Computed values

Fr₂MnI₅Cl (I4mm) was studied in MGGAC, where its largest single-site spin moment (m_max) equals 3.679 μB.
Within r2SCAN+rVV10, FeScF₆ (R3̄) (fixed FeAuF₆ cell) is found to have a largest single-site spin moment (m_max) of 4.197 μB.
LiSrCuF6 (P312) (+0.75% uniaxial strain along [1-100]) was studied in r2SCAN+D4, where its largest single-site spin moment (m_max) equals 1.238 μB, its energy difference ΔE with respect to the unstrained lattice equals 0.125 meV per atom and its uniaxial stress (tension positive) equals 0.413 GPa.
Measurements on BiFeO3 (R3c) find an ordered moment of 3.75 μB (for Fe). bismuth ferrite (BiFeO₃) (R3̄c) was studied in LDA+U, where its largest single-site spin moment (m_max) equals 4.187 μB.
Within r2SCAN meta-GGA, SrReF6 (R-3) is found to have a largest single-site spin moment (m_max) of 1.782 μB.
Within SCAN+rVV10, MnNiPdS6 (P312) (remark: not the ground state) is found to have a largest single-site spin moment (m_max) of 2.986 μB.
Within DFT-LDA, Cs3CuF6 (P-1) (at 4 GPa) is found to have a largest single-site spin moment (m_max) of 1.050 μB.
Within LAK, CsLiMnTe₂ (I4̄m2) ((001) biaxial strain, ε = +1.6%) (remark: not the ground state) is found to have a largest single-site spin moment (m_max) of 4.422 μB.
Within r2SCAN meta-GGA, BaMnWO₆ (P312) (+2% uniaxial deformation along [112̄0]) is found to have a largest single-site spin moment (m_max) of 2.658 μB, an energy difference ΔE with respect to the unstrained lattice of 2.555 meV per atom and a uniaxial stress (tension positive) of 2.883 GPa.
defect chalcopyrite manganese thiogallate ((001) biaxial strain, ε = +1.5%) was studied in MGGAC, where its largest single-site spin moment (m_max) equals 4.474 μB.
Rb₂MnPbS₄ (I4̄2m) was studied in AM05 (remark: not the ground state), where its largest single-site spin moment (m_max) equals 4.225 μB.
AuCrS₂ (R3̄m) ((101̄0) in-plane biaxial strain of +2%, no out-of-plane cell relaxation) was studied in mBEEF, where its largest single-site spin moment (m_max) equals 3.100 μB.
Within r2SCAN meta-GGA, CaVZnF₆ (P312) is found to have a largest single-site spin moment (m_max) of 2.430 μB.
Within r2SCAN+D3(BJ), MgV₂Cl₆ (C2/m) (remark: not the ground state) is found to have a largest single-site spin moment (m_max) of 2.621 μB.
Within LDA+U, cerium oxytelluride (Ce₂O₂Te) (P3̄m1) is found to have a largest single-site spin moment (m_max) of 0.905 μB.
NaTbO₂ (I4₁/amd) ((001) biaxial strain, ε = -1%) was studied in HSE06 hybrid DFT, where its largest single-site spin moment (m_max) equals 5.882 μB.
Within PBEsol+U, Ag2CoSnS4 (I-42m) is found to have a largest single-site spin moment (m_max) of 2.617 μB.
RhO₂F₆ (P1̄) was studied in HISS, where its largest single-site spin moment (m_max) equals 1.304 μB.
SrFe2O6 (P-31m) was studied in HSE06 hybrid DFT (remark: not the ground state), where its largest single-site spin moment (m_max) equals 2.768 μB.
Within PBEsol+SOC, LiRuF₆ (P312) ((112̄0) biaxial strain, ε = +3%) is found to have a largest single-site spin moment (m_max) of 2.044 μB and a maximum absolute site-resolved orbital moment m_orb of 0.040 μB.
dicesium hexachloroplutonate (Cs₂PuCl₆) (P3̄m1) ((112̄0) biaxial strain, ε = +2.4%) was studied in GGA-PBEsol, where its largest single-site spin moment (m_max) equals 3.956 μB, its energy difference ΔE with respect to the unstrained lattice equals 2.550 meV per atom and its average in-plane stress (tensile positive) equals 0.507 GPa.
VNbO4 (Cmm2) was studied in r2SCAN meta-GGA, where its largest single-site spin moment (m_max) equals 1.563 μB.
Sn₂MnTe₄ (C2/m) was studied in HISS (remark: doubtful: it relaxed to a cell whose proportions differ from the given one's by over 8%), where its largest single-site spin moment (m_max) equals 4.741 μB.
SrCuCl4 (I4/mcm) was studied in PBEsol+SOC (remark: not the ground state), where its largest single-site spin moment (m_max) equals 0.487 μB and its maximum absolute site-resolved orbital moment m_orb equals 0.026 μB.
Within TASK, NiYScSiO₆ (R3) is found to have a largest single-site spin moment (m_max) of 1.719 μB.
MoVTe₄ (P6̄m2) was studied in r2SCAN+rVV10, where its largest single-site spin moment (m_max) equals 1.249 μB.
CdIrF6 (R-3) was studied in HISS, where its largest single-site spin moment (m_max) equals 0.656 μB.
Lu₄NbV₃Si₄ (I4̄2m) was studied in BEEF-vdW (remark: doubtful), where its largest single-site spin moment (m_max) equals 0.197 μB.
When Ni3V2O8 (Cmce) is measured, the ordered moment is 2.4 μB (single crystal, for Ni, 0.1 K, single-crystal neutron diffraction). nickel orthovanadate (Ni₃V₂O₈) (P1̄) was studied in r2SCAN+rVV10, where its largest single-site spin moment (m_max) equals 1.648 μB.
MoN₂F₄ (P1̄) was studied in PBEsol+SOC, where its largest single-site spin moment (m_max) equals 1.696 μB and its maximum absolute site-resolved orbital moment m_orb equals 0.182 μB.
Within r2SCAN+rVV10, SnVS3Se (P3m1) is found to have a largest single-site spin moment (m_max) of 1.319 μB.
SrIrF₆ (R3̄) was studied in HSE06 hybrid DFT, where its largest single-site spin moment (m_max) equals 0.632 μB.